PBE+D3 predicts that argyrodite-type Ag7AsS6 has a volume per atom of 20.0 Å3/atom. When it is measured, the volume is 20.52 Å³/atom (diffraction).